When unstrained Fe (Im-3m) is measured, the volume is 11.64 Å³/atom (10 K, diffraction). With PET-OMat-S (machine-learned potential), we obtain for bcc Fe (space group Im-3m, cubic) (-0.8% uniaxial strain along [111]) a volume per atom of 11.3 Å³/atom.
With SevenNet-l3i5 (machine-learned potential), we obtain for MoCoB2 (space group Pnma, orthorhombic) a volume per atom of 9.3 Å³/atom.
Calculations on ordered Sn0.5Ge1.5O3 (space group R3, rhombohedral) with rev-vdW-DF2 yield a volume per atom of 14.7 Å³/atom.
With r2SCAN+D3(BJ), we obtain for C10H10Cl2CdN6O2 (space group P-1, triclinic) (at 3 GPa) a volume per atom of 9.5 Å³/atom.